DFT results

| compound | symmetry | case | method | remark | result | experimental value |
|---|---|---|---|---|---|---|
| SiI2OCH3 adsorbed on Si-terminated ZrSi2(021) (axes c < a < b) | - | - | optB88-vdW//rev-vdW-DF2 | the same calculation in rev-vdW-DF2 missed its lab check | formation energy, gas references CH4, H2O, SiH4, HI and H2 -2.92 eV | - |
| near-interface oxygen vacancy in a-HfO2/a-InGa3Zn2O8 | - | at a depth of 5.5 Å in amorphous HfO2 from interface 2, 4-fold coordinated by Hf | HSE06 | one site in one model; one charge is only metastable; this method missed its lab check; includes rebonding | vertical CTL (0 → +1) referenced to the VBM of a-InGa3Zn2O8 2.31 eV; energy gained by relaxing the defect in charge state +1 from the geometry of charge state 0 1.37 eV; ΔQ between the relaxed geometries of charge states +1 and 0 17.2 amu^½ Å | - |
| O vacancy near the interface of Hf0.5Zr0.5O2/SiO2 on the Si(001) substrate | - | 0.9 Å into the amorphous Hf0.5Zr0.5O2 from interface 3, the second interface of SiO2 with Hf0.5Zr0.5O2, at a site bonded to 1 Si + 2 Zr | HISS | one site in one model; shallow levels aren't counted; includes a wider rearrangement of the stack; a lower structure may be missing | charge state of lowest formation energy with EF at the silicon valence band edge 2 e; stable charge state with the Fermi level at the conduction band minimum of Si 0.00 e | - |
| Si at the (11-24)[1-100] symmetric tilt grain boundary in hcp Ru | - | interstitial, 3.1 solute atoms per nm² | LAK + Landauer transport | the same calculation in r2SCAN missed its lab check on pure metals' clean boundaries; may not be converged | solute contribution to the specific grain boundary resistance -0.085 fΩ m²; areal resistance 0.664 fΩ m²; 1 − T̄ (T̄ = mean electron transmission probability) 54.0 %; area-normalised Landauer conductance, G/A 0.8131 ×10¹⁵ S/m² | - |
| H-covered Si(001)-2×1 | - | reaction PH3(g) + H* → PH2* + H2(g) (exchange with a surface group; the two bonds swap partners) at a surface Ge atom next to Ge, 2.36 nm² cell | ωB97M-V//r²SCAN+rVV10 with a CCSD(T) cluster correction | not checked against measurements | activation energy from the adsorbed state 2.56 eV; transition state energy with respect to the isolated reactants 2.28 eV; ΔE‡_rev (adsorbed products) 2.61 eV; overall reaction barrier, maximum energy rise from any state to a subsequent state, including product desorption 2.56 eV | - |
| Cu2O(100) slab with 5.6 bridge-bonded OH per nm² (native Cu oxide model) | - | MoCl5 adsorbed on a full inhibitor layer of aniline (bound by aniline + OH* → C6H6N* + H2O; 4.2 per nm²), less one molecule per cell,, supercell area of 1.43 nm² | transition-state theory on r²SCAN+rVV10 | not checked against measurements; the adsorbed precursor is ionized, so this holds only at about one per cell; with estimated vibrations | activation energy for molecular desorption from the Arrhenius equation at 400 °C 1.86 eV; log10 of the pre-exponential factor for molecular desorption in s⁻¹ at 400 °C 16.2; log10(k_des/s⁻¹) for molecular desorption at 250 °C -1.7; log10(k_des/s⁻¹) for molecular desorption at 400 °C 2.3; log10(k_des/s⁻¹) for molecular desorption at 550 °C 4.9 | - |
| the reaction CH3N* → CH2N* + H* on Si-terminated TiSi(210) (axes b < c < a) | - | - | RPBE//rev-vdW-DF2 | not checked against measurements | reaction energy for separately adsorbed reactants and products 0.72 eV | - |
| Cl-atom loss on electron ionization of gaseous IrCl2Br (products: IrClBr⁺ + Cl + 2 e⁻) | - | - | B2GP-PLYP-D3(BJ)//ωB97X-D3(BJ) | not checked against measurements; a ground state's spin is unsure | thermochemical onset at 0 K 12.27 eV | - |
| amorphous TiO2 with 4.1 OH per nm² | - | reaction O-H* + Hf(NMe2)4 → O-Hf(NMe2)3* + HNMe2 (Hf(NMe2)4 = tetrakis(dimethylamido)hafnium) at a full inhibitor layer of trimethoxy(propyl)silane (bound by Si(nPr)(OMe)3 + H* → SiC5H13O2* + CH4O; 2.0 per nm²), less one molecule per cell,, 1.46 nm² cell, gas at 10 Pa | transition-state theory on r²SCAN+rVV10 | not checked against measurements; from a constrained structure, not a true saddle; one patch of a glass that a learned potential made; with estimated vibrations | log10 of the net rate per site in s⁻¹ at 150 °C, ignoring competing reactions 3.2; log10 of the net rate per site in s⁻¹ at 250 °C, ignoring competing reactions 1.5; log10 of the net rate per site in s⁻¹ at 350 °C, ignoring competing reactions 0.3 | - |
| gaseous InCl2(SMe) | - | name: dichloro(methanethiolato)indium | ωB97M-V//ωB97X-D3(BJ) | - | proportion of S 3p character in the vertically ionised molecular orbital 87 %; proportion of H 1s character in the vertically ionised molecular orbital 5 %; √⟨r²⟩ of the orbital emptied upon vertical ionization 1.5 Å | - |
| ZrLiSe2 | P-3m1 | structure optimized with r2SCAN | r²SCAN with spin–orbit coupling | the lattice has imaginary phonons at 295 K in one or more functionals | Sharvin conductance per unit area through the (0001) plane 0.187 ×10¹⁵ S/m²; Sharvin conductance per unit area through the (10-10) plane 0.523 ×10¹⁵ S/m²; Sharvin conductance per unit area through the (11-20) plane 0.521 ×10¹⁵ S/m²; Sharvin conductance per unit area through the (10-11) plane 0.469 ×10¹⁵ S/m² | - |
| amorphous HfO2 with 6.7 OH per nm² | - | reaction O-H* + HfCp(OMe)3 → O-Hf(OMe)3* + CpH (HfCp(OMe)3 = (cyclopentadienyl)trimethoxohafnium), 1.19 nm² cell, gas at 10 Pa | transition-state theory on ωB97M-V//r²SCAN+rVV10 | r2SCAN+rVV10 missed its lab check on sticking probabilities; one patch of a glass that a learned potential made; with estimated vibrations | log10 of the net rate per site in s⁻¹ at 150 °C, ignoring competing reactions -3.3; log10 of the net rate per site in s⁻¹ at 250 °C, ignoring competing reactions 0.0; log10 of the net rate per site in s⁻¹ at 350 °C, ignoring competing reactions 2.2; log10 of the net rate per site in s⁻¹ at 450 °C, ignoring competing reactions 3.1 | - |
| titanium disilicide (TiSi2) | Fddd | freestanding (001) thin film (t = 1.7 nm), cell axes a, b, c in order of increasing length, atomic layers: 8, adsorbate: ordered atomic O on the top side, areal density: 5.1 atoms/nm² | r2SCAN | - | z(O) − z(highest film atom) 0.80 Å; smallest O adatom–Si nearest-neighbour separation 1.76 Å | - |
| reaction Al(EtCp)* → Al* + (EtCp)* on Al/Ni-terminated NiAl(110) | - | - | RPBE//rev-vdW-DF2 | - | reaction barrier measured from the adsorbed reactant 2.36 eV; saddle-point energy with respect to the gaseous reactant 0.70 eV | - |
| baddeleyite (zirconium oxide) | - | O-vacancy-assisted migration of O-site Cl, path: the lowest for long-range travel within one plane, charge +1 | r2SCAN | not checked against measurements | migration energy barrier 2.45 eV | - |
| Ni3Sn-type Rh3Mo | - | - | RPBE | - | unit-cell edge length a 5.5293 Å; c 4.3885 Å | a = 5.456, c = 4.35 Å (diffraction) |
| clean AlN(10-10) slab | - | C atom (in C2H3O2; bonded to 2 O and C) of reacted acetic acid (split into C2H3O2 (on Al) and H (on N)), 1.08 nm⁻² coverage | PBEsol ΔSCF on r²SCAN+rVV10 geometries | not checked against measurements; other products may be lower; less sure, as electrons probably drifted into a level that the hole pulls down | C 1s core-level shift with respect to C bound to 2 O and another C in gaseous AcOH -1.38 eV | - |
| free-standing rutile (P42/mnm) GeO2(001) slab with 16 cation layers | - | no adsorbates | r²SCAN+rVV10 | not checked against measurements | ⟨dM–O⟩ for surface μ_2-O 1.88 Å; average Bader charge on surface O atoms bonded to 2 cations -1.17 e | - |
| intermediate in the aqueous cleavage of the Ge-Si bond of Ge(SiH3)(OH)2-SiH3 (a cluster model of SiGe) by water (helped by H3PO4) | - | 3 further explicit waters, etchant at 1 mol/L, direct path with no adduct; at this point: with the bond broken and a new group on the center | B3LYP-D4/C-PCM | - | r(Ge–Si_leaving) 4.205 Å | - |
| bromine adatom on free-standing monolayer hexagonal BN | - | - | rev-vdW-DF2 | not checked against measurements | neutral-state formation energy with the Br chemical potential set to elemental solid Br 0.98 eV | - |
| Si-Si bond cleavage in Si(OH)F2-SiH3 (a cluster model of silicon) by HF2⁻ in aqueous solution | - | 3 additional explicit water molecules, 1 M etchant, associative mechanism | B3LYP-D4/C-PCM | this method missed its lab check | free energy difference at 25 °C between the two points that fix the ωB97M-V barrier (upper minus lower) 72.8 kJ/mol | - |
| wurtzite-structure ZnO with 8.33% of its cation sites occupied by Cd | - | unstressed, one Zn44Cd4O48 SQS, +P to −P along the lowest unconstrained path located, 48 f.u. switched | r2SCAN | not checked against measurements | ferroelectric switching barrier 57.2 meV per formula unit | - |
| uncovered Cu(111) compared with a SiOCH surrogate, methylated amorphous SiO2 carrying 2.8 Si-bound CH3 and 1.4 OH per nm² | - | initial uptake of bis(ethylcyclopentadienyl)ruthenium after the inhibitor acetic acid (100 Pa; a layer with a one-molecule gap in each cell wherever it stays, which leaves SiOCH with none), precursor partial pressure 10 Pa | transition-state theory on rev-vdW-DF2//r²SCAN+rVV10 (no better than guessing on published processes) | this method missed its lab check on sticking probabilities; first steps on ideal surfaces, not a film's selectivity; one patch of a glass that a learned potential made; the limits are for a further step that takes 1 s or no time; the slab may have a lower form; this approach missed its lab check on selectivity; uptake on Cu(111) is rough; uptake on SiOCH may be too high | lower limit of log10 of the uptake-rate ratio Cu(111)/SiOCH at 150 °C 0.4; lower limit of log10 of the uptake-rate ratio Cu(111)/SiOCH at 350 °C 8.9; upper bound for the uptake rate on Cu(111) relative to that on SiOCH, as log10, at 150 °C 3.3; upper bound for the uptake rate on Cu(111) relative to that on SiOCH, as log10, at 350 °C 10.4 | - |
| Al4Pt4Ba3 | Cmcm | after r2SCAN structural relaxation, unit cell with b < a < c | PBEsol + Boltzmann transport with a constant mean free path | the same calculation in r2SCAN missed its lab check | low-field Hall coefficient R0 for H ∥ a at T = 295 K -4.02 ×10⁻¹⁰ m³/C; ordinary Hall effect (OHE) coefficient in a weak b-axis magnetic field at 295 K (negative for electrons) -8.79 ×10⁻¹⁰ m³/C; 295 K low-field ordinary Hall coefficient (B along c, electrons negative, holes positive) 2.67 ×10⁻¹⁰ m³/C; low-field ordinary Hall constant at 295 K, averaged over field directions (positive if hole-like) -3.38 ×10⁻¹⁰ m³/C | - |